| formula | space group | case | theory | result | expt. |
|---|---|---|---|---|---|
| trigonal MgZnSe2 | P3m1 | - | RPBE+D3 | me* 0.14 m0 | - |
| tetragonal Gd5B8Si2 | P4/mbm | - | PBE+U | largest single-site spin moment (m_max) 6.970 Bohr magnetons | - |
| trigonal WMoS4 | P-3m1 | - | HSE06@PBE | theoretical minimum direct band gap 2.200 eV | WMoS4 (alloy, P63/mmc): smallest direct gap = 1.85 eV (photoluminescence) |
| hexagonal Ni6BSn2 | P-62m | - | MACE-MPA-0 (machine-learned potential) | V/N 12.6 Å3/atom | - |
| hexagonal Mo3NbS8 | P-6m2 | - | PBE+D3(BJ) | electronic density of states near the Fermi level (within about 0.4 eV) 0.190 states/eV per atom | - |
| tetragonal Ba2ZrTiO6 | P4mm | (001) in-plane biaxial strain of +3% | B3LYP | theoretical minimum direct band gap 4.208 eV | - |
| rhombohedral Sc3Ga2N5 | R-3m | - | GGA-PBEsol | crystal density 5.450 g/cc; mean nearest-neighbour distance 2.180 angstrom; lattice parameter a 3.108 angstrom; c-axis length 37.62 angstrom; ⟨d⟩ from the Ga site to its 6 NNs 2.155 angstrom | - |
| germanium selenide | - | two-dimensional crystal, under an in-plane biaxial strain of +1.5% | GGA-PBEsol | E_vac − E_VBM 4.56 eV | - |
| rhombohedral aluminum carbide | - | +1% strain applied along the [0001] axis | GGA-PBEsol | average lateral strain -0.118 % | - |
| monoclinic VPtNi | C2/c | - | SevenNet-0 (machine-learned potential) | V/N 13.0 Å3/atom | - |
| monoclinic silica | Cc | - | non-SCC DFTB (tight binding) | V/N 14.3 Å3/atom | volume = 14.65 Å³/atom (diffraction) |
| full-Heusler Li2NaSb | - | - | GGA-PBEsol | heat of formation -0.61 eV atom⁻¹ | - |